{"compound": "rhombohedral ordered Ta₀.₅Nb₀.₅Si", "space_group": "R-3m, No. 166", "method": "r²SCAN", "volume [Å³ per atom]": 16.9}
{"compound": "tetragonal ordered Ba₀.₅Sr₀.₅NbO₃", "space_group": "P4/mmm, No. 123", "method": "PBE", "remark": "without LO-TO splitting", "top optical phonon [cm⁻¹]": 633}
{"compound": "trigonal Hg₃Se₂Te", "space_group": "P3m1, No. 156", "system": "on the lattice of Cd3Se2Te", "method": "LDA", "computed band gap [eV]": 0.00}
{"compound": "ThTi2O6", "space_group": "C2/m", "method": "PBEsol", "remark": "without LO-TO splitting", "top optical phonon [cm⁻¹]": 751, "observed": "highest zone-centre phonon = 765 cm⁻¹ (brannerite (monoclinic), ceramic, Raman spectroscopy)"}
{"compound": "tetragonal NaMnBi", "space_group": "P4/nmm, No. 129", "method": "r²SCAN", "mean electron mass [electron masses]": 1.00}
{"compound": "orthorhombic KYNiO₃", "space_group": "Imm2, No. 44", "system": "on the lattice of KYPdO3", "method": "BLYP", "computed band gap [eV]": 0.00}
{"compound": "tetragonal AlPb₂NbO₆", "space_group": "I4mm, No. 107", "system": "Amm2 order with 100% unlike pairs", "method": "r²SCAN", "remark": "doubtful", "mean electron mass [electron masses]": 0.67}
{"compound": "rhombohedral CoAg₂Cu₂", "space_group": "R3m, No. 160", "system": "+1% biaxial strain in the (0001) plane", "method": "MACE-MPA-0 (machine-learned potential)", "volume [Å³ per atom]": 14.6}
{"compound": "orthorhombic MgZn₂O₃", "space_group": "Imm2, No. 44", "system": "at 15 GPa", "method": "r²SCAN", "longest distance from O to its first shell of neighbours [Å]": 1.927, "change in volume [%]": -8.350}
{"compound": "orthorhombic MnFe₂Pd₄Ni₅", "space_group": "Pmm2, No. 25", "method": "SevenNet-l3i5 (machine-learned potential)", "energy of formation [eV per atom]": -0.07}
{"compound": "tetragonal Li₂PbGeS₄", "space_group": "I-4, No. 82", "system": "on the lattice of Li2PbGeSe4", "method": "PBEsol", "computed band gap [eV]": 1.44, "observed": "unstrained Li2PbGeS4 (I-42m): band gap = 2.41 eV"}
{"compound": "trigonal WZrS₃Se", "space_group": "P3m1, No. 156", "method": "GFN1-xTB (tight binding)", "remark": "doubtful: it relaxed to a cell whose proportions differ from the given one's by over 8%", "volume [Å³ per atom]": 19.4}